Calculated properties

crystal & space group & case & expt. & theory & remark & result \\
\hline
AgAuMg$_{2}$ & P4/mmm & Ca$_{\mathrm{Mg}}$, 1 out of 16 & - & r2SCAN-L & - & average DOS within approximately ±0.4 eV of the Fermi level 0.297 states/eV per atom \\
NNi$_{2}$W$_{3}$ & P4$_{1}$32 & neutral V$_{\mathrm{W}}$, supercell of 24 atoms & - & LDA & - & average DOS within approximately ±0.4 eV of the Fermi level 0.705 states/eV per atom \\
MoP & P3m1 & - & - & r2SCAN & - & average DOS within approximately ±0.4 eV of the Fermi level 0.393 states/eV per atom \\
BCCoLa & P4/nmm & - & - & HISS & - & average DOS within approximately ±0.4 eV of the Fermi level 0.370 states/eV per atom; spin polarization near the Fermi level -53.30 %; max. atomic spin moment m$_{s}$ 1.785 μ_B \\
molybdenum mononitride (MoN) & P31c & As$_{\mathrm{Mo}}$ (site 1 of 2), 1 out of 24 & - & r2SCAN & - & average DOS within approximately ±0.4 eV of the Fermi level 0.389 states/eV per atom \\
β-W-type InNb$_{3}$ & - & Pd$_{\mathrm{In}}$, 1 out of 8 & - & PBEsol & - & average DOS within approximately ±0.4 eV of the Fermi level 1.241 states/eV per atom \\
AlAu$_{6}$Ga$_{2}$Sr$_{3}$Zn$_{3}$ & F222 & - & - & MGGAC & - & average DOS within approximately ±0.4 eV of the Fermi level 0.443 states/eV per atom \\
ThSi2-type yttrium disilicide & - & K$_{\mathrm{Y}}$, doped with 10% potassium & - & LDA & - & average DOS within approximately ±0.4 eV of the Fermi level 0.442 states/eV per atom \\
Hf$_{3}$N$_{4}$Zr$_{2}$ & C2/m & C$_{\mathrm{N}}$ (next to 5 Hf and 1 Zr), doped with 25% carbon & - & HSE12 & - & average DOS within approximately ±0.4 eV of the Fermi level 0.287 states/eV per atom \\
Au$_{2}$Cu$_{3}$Pt$_{2}$ & P-1 & Zn$_{\mathrm{Au}}$, 1 out of 8 & - & r2SCAN & - & average DOS within approximately ±0.4 eV of the Fermi level 0.388 states/eV per atom \\
AuCu$_{3}$Zn$_{4}$ & P4/mmm & - & - & r2SCAN & - & average DOS within approximately ±0.4 eV of the Fermi level 0.239 states/eV per atom \\
CaSr$_{5}$Zn$_{6}$ & C2/m & Hf$_{\mathrm{Sr}}$ (site 3 of 3), 1 out of 15 & - & mBEEF & - & average DOS within approximately ±0.4 eV of the Fermi level 0.716 states/eV per atom \\
D022 NbPd$_{3}$ & I4/mmm & - & - & HSE12s & - & average DOS within approximately ±0.4 eV of the Fermi level 0.373 states/eV per atom \\
Cu$_{14}$InZn & P4/mmm & neutral V$_{\mathrm{Cu}}$ (site 4 of 5), supercell of 32 atoms & - & r2SCAN+rVV10 & - & average DOS within approximately ±0.4 eV of the Fermi level 0.291 states/eV per atom \\
Sb$_{6}$ScY$_{5}$ & C2/m & Ge$_{\mathrm{Sb}}$ (site 2 of 2), 1 out of 18 & - & PBEsol & - & average DOS within approximately ±0.4 eV of the Fermi level 0.213 states/eV per atom \\
As$_{4}$Pd$_{3}$Sr$_{2}$Ti & P-4m2 & - & - & TM & - & average DOS within approximately ±0.4 eV of the Fermi level 0.474 states/eV per atom \\
Ge$_{5}$Si$_{3}$Sn$_{4}$ & Cm & Ga$_{\mathrm{Sn}}$ (site 2 of 4), doped with 25% gallium & - & BEEF-vdW & - & average DOS within approximately ±0.4 eV of the Fermi level 0.202 states/eV per atom \\
Ca2RhPt3 & R-3m & - & - & r2SCAN+SOC & - & average DOS within approximately ±0.4 eV of the Fermi level 0.489 states/eV per atom \\
GePt$_{2}$Si & Pmc2$_{1}$ & - & - & HSE12 & - & average DOS within approximately ±0.4 eV of the Fermi level 0.190 states/eV per atom \\
Mo$_{2}$Ni$_{3}$Ru$_{3}$ & P-6m2 & Pt$_{\mathrm{Ru}}$, 1 out of 9 & - & LDA & - & average DOS within approximately ±0.4 eV of the Fermi level 0.824 states/eV per atom \\
1T-niobium disulfide & - & C$_{\mathrm{S}}$, doped with 2.78% carbon & - & r2SCAN & doubtful: the cells may differ in a second way, such as a distortion that only some of them made, so their differences needn't come from the stated change & average DOS within approximately ±0.4 eV of the Fermi level 0.454 states/eV per atom \\
SrMg2Cu2Sn2 & R-3m & In substituting for Mg, 1 in 8 & - & r2SCAN & - & average DOS within approximately ±0.4 eV of the Fermi level 0.240 states/eV per atom \\
HfIrWZr & F-43m & - & - & PBEsol & - & average DOS within approximately ±0.4 eV of the Fermi level 0.798 states/eV per atom \\
Ta2Nb2MoSe10 & R3m & - & - & rVV10 & - & average DOS within approximately ±0.4 eV of the Fermi level 0.602 states/eV per atom \\
Ir$_{3}$Ni$_{5}$Si$_{8}$ & Cm & - & - & HSE06 & - & average DOS within approximately ±0.4 eV of the Fermi level 0.143 states/eV per atom \\
CrAu4 & I4/m & - & ordered moment = 3.2 μB (Au4X structure, for Cr, literature magnetic measurement) & r2SCAN-L & - & average DOS within approximately ±0.4 eV of the Fermi level 0.500 states/eV per atom; spin polarization near the Fermi level 40.23 %; max. atomic spin moment m$_{s}$ 3.753 μ_B \\
AuAg & P-3m1 & neutral He interstitial, 36-atom cell & - & r2SCAN & doubtful & average DOS within approximately ±0.4 eV of the Fermi level 0.305 states/eV per atom \\
AgCuPd$_{3}$Sr & P6$_{3}$/mmc & - & - & BEEF-vdW & - & average DOS within approximately ±0.4 eV of the Fermi level 0.416 states/eV per atom; E$_{mix}$ (ref. SrPd$_{3}$Cu$_{2}$ and SrPd$_{3}$Ag$_{2}$, both P6/mmm) 24.72 meV atom⁻¹ \\
BiSbTi$_{2}$ & P2$_{1}$ & - & - & vdW-DF-C09 & - & average DOS within approximately ±0.4 eV of the Fermi level 0.683 states/eV per atom \\
TiRuNiAl & F-43m & - & - & vdW-DF-cx & - & average DOS within approximately ±0.4 eV of the Fermi level 0.684 states/eV per atom \\
Se$_{10}$Sn$_{3}$Ta$_{2}$ & P-1 & In$_{\mathrm{Sn}}$ (site 1 of 2), 1 out of 6 & - & HSE12 & - & average DOS within approximately ±0.4 eV of the Fermi level 0.175 states/eV per atom \\
Ca$_{5}$Sr$_{3}$ & Cmmm & Y$_{\mathrm{Sr}}$ (next to 10 Ca and 2 Sr), doped with 8.33% yttrium & - & HSE06 & - & average DOS within approximately ±0.4 eV of the Fermi level 0.957 states/eV per atom \\